First-principles data

LuNi2B2C (I4/mmm) by the Boltzmann equation for a metal (on r2SCAN's electron-phonon coupling, with PBEsol's spin-orbit correction) => electron mean free path λ at room temperature (r2SCAN, with any SOC correction) 2.8 nm, electron-phonon resistivity ρe-ph at room temperature 44.34 micro-ohm cm, electrical resistivity of a square nanowire 8 nm wide at room temperature (r2SCAN, with any SOC correction) 53.2 micro-ohm cm, electron Drude lifetime τD at room temperature from r2SCAN, with spin–orbit correction if any 4.9 fs, resistivity anisotropy ρ_max/ρ_min (r2SCAN, with any spin-orbit correction) 1.09, lowest principal value of ρe-ph at room temperature from r2SCAN with any correction for spin-orbit interaction 43.12 micro-ohm cm; vs observed: resistivity 36 μΩ cm (single crystal, 300 K, dc transport)
LaNi2In2 (P4/nmm), (111) facet, spin-restricted by r2SCAN => E_vac − EF 3.8 eV
Mg3WN4 (Pmn21) by HSE06 => calculated E_gap 4.8 eV
cubic Laves phase ScCo2 by r2SCAN => theoretical density 6.59 g/cc, energy above the convex hull of competing phases -49 meV atom⁻¹, E_coh per atom 4.77 eV atom⁻¹, N(EF) 0.99 per eV per atom